Calculated properties

MnRhAs (P-62m); r2SCAN meta-GGA; K$_0$: 147 GPa [measured: bulk modulus 117.2 GPa (high-pressure X-ray diffraction)]
Mn$_2$Li$_2$Si$_2$O$_7$ (Ama2, #40); r2SCAN+U; K$_0$: 103 GPa
Al$_2$Ca$_3$O$_6$ (R3c, #161); r2SCAN meta-GGA; K$_0$: 104 GPa
YHf2N3 (P63mc); r2SCAN meta-GGA; K$_0$: 237 GPa